DFT results

[r2SCAN meta-GGA] MgHgAs4 (F222): ΔH_f = -0.18 eV per atom
[r2SCAN meta-GGA] Zn2Al2Se5 (P21): ΔH_f = -0.93 eV per atom
[r2SCAN meta-GGA] Ta2FeCu3Cs6Se4S8 (Fddd, No. 70): ΔH_f = -1.14 eV per atom
[DFT (PBEsol)] Ni2GaAl (P4/mmm): ΔH_f = -0.55 eV per atom
[r²SCAN+U] Ta3SnCu3O11 (R-3c, No. 167): ΔH_f = -2.32 eV per atom
[r²SCAN+rVV10] CuLu2LiSe4 (R3m, No. 160): ΔH_f = -1.62 eV per atom
[r2SCAN meta-GGA] ZnMgSi2P4 (I-4, No. 82): ΔH_f = -0.45 eV per atom
[r2SCAN meta-GGA] GaZn2Au3Ni2 (P4/nmm, No. 129): ΔH_f = -0.22 eV per atom
[r2SCAN meta-GGA] β-thorium chloride: ΔH_f = -2.50 eV per atom [experiment: formation enthalpy = -1186 kJ/mol (298.15 K, recommended average of solution calorimetry results)]
[PBE0] CsK2B6O10Br (Cm): ΔH_f = -2.45 eV per atom
[r2SCAN meta-GGA] Al4MgGeN6 (Pmn21, No. 31): ΔH_f = -1.32 eV per atom
[r²SCAN+rVV10] SnIn2Nb4B2 (P-6m2, No. 187): ΔH_f = -0.43 eV per atom
[r2SCAN meta-GGA] Al3GeS2 (P3m1): ΔH_f = -0.59 eV per atom
[DFT (PBEsol)] RuSr5O8 (Pbam, No. 55): ΔH_f = -2.34 eV per atom
[r2SCAN meta-GGA] W4Ni2O11Te2 (I4/mmm, No. 139): ΔH_f = -1.81 eV per atom
[HSE06+D3] UGeTe4 (Cmc21, No. 36): ΔH_f = -0.59 eV per atom